Task: estimate the HSE06 result for rhombohedral W2V6Ti3Ta [R3m].
Answer: E_form 0.00 eV/atom

Q: What does TM give for orthorhombic BiInSn4Ni6 [Amm2] (remark: doubtful: it includes the strain energy of another functional's geometry)?
A: The E_form is -0.24 eV/atom.

Task: estimate the LAK result for ordered inverse spinel dimagnesium titanate (remark: doubtful: it includes the strain energy of another functional's geometry).
Answer: E_form -3.24 eV/atom
As measured, Mg2TiO4 (Fd-3m) has a formation enthalpy of -2164 kJ/mol (298 K).

Q: What does SG4 give for orthorhombic BiIn2Te [Cmcm] (remark: doubtful: it includes the strain energy of another functional's geometry)?
A: The E_form is -0.04 eV/atom.

Q: What does LDA give for hexagonal Sc2TeSe [P6_3/mmc] (remark: doubtful: it includes the strain energy of another functional's geometry)?
A: The E_form is -1.58 eV/atom.

Task: estimate the vdW-DF2 result for monoclinic Sn8PdCuLa4 [Cm] (remark: doubtful: it includes the strain energy of another functional's geometry).
Answer: E_form -0.42 eV/atom

Q: What does r²SCAN+D3(BJ) give for a 2D sheet of monoclinic Mo2Nb2S3Se5 [Cm] (1 layer)?
A: The E_form is -0.89 eV/atom.

Q: What does PBEsol give for γ-TeO2 [P212121]?
A: The E_form is -1.05 eV/atom.
Experiment gives TeO2 (P43212) a formation enthalpy of -322.7 kJ/mol (298.15 K).

Q: What does HSE06 give for orthorhombic SnWS3Se [Imm2] (remark: doubtful: it includes the strain energy of another functional's geometry)?
A: The E_form is -0.43 eV/atom.

Q: What does r2SCAN give for Nb12BiSb3 [Fm-3]?
A: The E_form is -0.28 eV/atom.

Task: estimate the vdW-DF3-opt2 result for triclinic Cd4Si3GeP4As4 [P1] (remark: doubtful: it includes the strain energy of another functional's geometry).
Answer: E_form -0.13 eV/atom

Q: What does PBEsol give for monoclinic Sn2Ag3Cu3Sb2 [Pm]?
A: The E_form is 0.07 eV/atom.

Task: estimate the WC result for tetragonal PdTa [P4/mmm].
Answer: E_form -0.32 eV/atom

Task: estimate the r2SCAN result for tetragonal AlGaAu2Ba [P4/nmm].
Answer: E_form -0.64 eV/atom

Task: estimate the r2SCAN result for BaCaAuO2Cl [P2/m].
Answer: E_form -2.30 eV/atom

Task: estimate the PET-OMat-S (machine-learned potential) result for monoclinic Ta4Se3S3 [Pm].
Answer: E_form -0.86 eV/atom